Calculated properties

When a sheet of WSSe (+0.75% uniaxial strain along a shortest lattice vector) is calculated with WC (remark: doubtful), the electron affinity is 3.2 eV.
When ZnGeN2 (space group P-6m2) is calculated with PBE+D3(BJ), the volume is 13 A^3/atom. Experimentally, ZnGeN2 (Pna21) has a volume of 11.40 Å³/atom (diffraction).
We ran PBE on Na2TaNbO6 (sodium tantalum niobium oxide) (space group Fm-3m) and found that its formation energy is -2.6 eV/atom.
We ran PBE+D3(BJ) on SbI3Cl8 (space group P-1) (+1% [100] uniaxial strain, lateral dimensions fixed) (remark: doubtful) and found that its low-frequency dielectric constant is 7.
When galena (PbS) (space group Fm-3m) (at a pressure of 3 GPa) is calculated with r2SCAN, the lattice constant a is 5.882 Å, the mass density is 7.809 g cm⁻³, the mean nearest-neighbour distance is 2.941 Å, the minimum first-shell coordination distance d_min of Pb is 2.941 Å, the first-shell Pb bond distance (max.) is 2.941 Å and the volumetric change is -4.584 %. Experiment gives PbS (cubic, Fm-3m) at ambient pressure a density of 7.5 g/cm³. Experiment gives PbS (galena, Fm-3m) at ambient pressure a = 5.936 Å.
We ran revPBE on A-type Y2O3 (space group P-3m1) (remark: without LO-TO splitting) and found that its highest optical phonon frequency at Γ is 472 cm^-1. As measured, Y2O3 (Ia-3) has a highest zone-centre phonon of 592 cm⁻¹ (powder, Raman).
We ran PBEsol on InGa5N6 (space group Cm) (+1% biaxial strain in the (001) plane) and found that its calculated bandgap is 1.2 eV.
When GeSi2 (space group C2/m) (+1.5% (001) biaxial strain) is calculated with HSE06, the calculated bandgap is 0.9 eV.
When Ti2Nb3N5 (titanium niobium nitride) (space group R-3m) (-0.5% (11-20) biaxial strain) is calculated with PBE, the lattice constant a is 3.053 Å, the lattice constant c is 37.93 Å, the mass density is 7.198 g cm⁻³, the mean nearest-neighbour distance is 2.147 Å, the minimum first-shell coordination distance d_min of N is 2.107 Å and the first-shell N bond distance (max.) is 2.214 Å.
We ran MACE-MPA-0 (machine-learned potential) on TaBi2SbO10 (space group P4mm) (remark: doubtful: it relaxed to a cell whose proportions differ from the given one's by over 8%) and found that its formation energy is -1.3 eV/atom.
We ran LDA on Hg3SeTe2 (space group P3m1) (uniaxial strain ε = -1.2% along [0001]) and found that its E(ε) − E(0) is 0.832 meV atom⁻¹ and its uniaxial normal stress (compression negative) is -0.688 GPa.
When intermetallic Co2CuAl2 (space group I4/mmm) is calculated with PBEsol, the spin polarisation of the electronic states near the Fermi level is -54.20 %, the maximum spin magnetic moment on a single atom is 1.189 μB, the directionally averaged bare plasma frequency is 4.787 eV, the intraband plasma frequency ωp (E ∥ ab) is 4.757 eV, the intraband plasma frequency ωp (E ∥ c) is 4.847 eV and the bulk resistivity × MFP, directional mean is 10.80 10⁻¹⁶ Ω m².
When Cs2MnCuI6 (cesium manganese copper iodide) (space group P-3m1) is calculated with PBEsol (remark: doubtful: it includes the strain energy of another functional's geometry), the formation energy is -1.1 eV/atom.
We ran r2SCAN+D3(BJ)-ATM on Ca3Ag3PAs2 (space group P-6) (+2.4% (0001) biaxial strain) and found that its volume is 21 A^3/atom.
We ran PET-OMAD-S (machine-learned potential) on Ti2Pt2SiGe (space group P-4m2) (-3.6% uniaxial strain along [100], other dimensions held) and found that its E(ε) − E(0) is 19.07 meV atom⁻¹ and its uniaxial normal stress (compression negative) is -10.26 GPa.
When MoN (molybdenum nitride) (space group P-62m) is calculated with SCAN, the near-Fermi-level density of states (DOS, window half-width ≈ 0.2 eV) is 0.807 states/eV per atom.
When K2AgNbS4 (space group Fddd) is calculated with revPBE, the calculated bandgap is 2.2 eV.
When Ge3Si5 (space group Amm2) is calculated with r2SCAN, the volume is 21 A^3/atom.
We ran PBE+U on Na4CuCoF8 (sodium copper cobalt fluoride) (space group I4/mcm) and found that its maximum spin magnetic moment on a single atom is 2.750 μB.
When half-Heusler HfPtGe (space group F-43m) is calculated with PW91, the formation energy is -1.0 eV/atom.
When PtPd3GeSi3 (space group Pm) is calculated with MACE-MPA-0 (machine-learned potential), the G_Hill is 56.46 GPa, the E_VRH is 149.8 GPa, the Hill-averaged Poisson ratio is 0.326, the longitudinal sound velocity vl (polycrystalline) is 4.895 km/s, the vt (polycrystal) is 2.485 km/s and the elastic Debye temperature θD is 334.4 K.
When NbMoN2 (niobium molybdenum nitride) (space group P-3m1) is calculated with PBEsol, the lattice constant a is 2.867 Å, the lattice constant c is 5.721 Å, the mass density is 8.844 g cm⁻³ and the mean nearest-neighbour distance is 2.178 Å.
We ran PBE on In3GaN4 (space group P2/m) and found that its near-Fermi-level density of states (DOS, window half-width ≈ 0.4 eV) is 0.044 states/eV per atom.
When TiMo (space group Cmmm) is calculated with PET-MAD-S 1.6 (machine-learned potential), the energy per atom referenced to the Cmme structure is -61.15 meV atom⁻¹.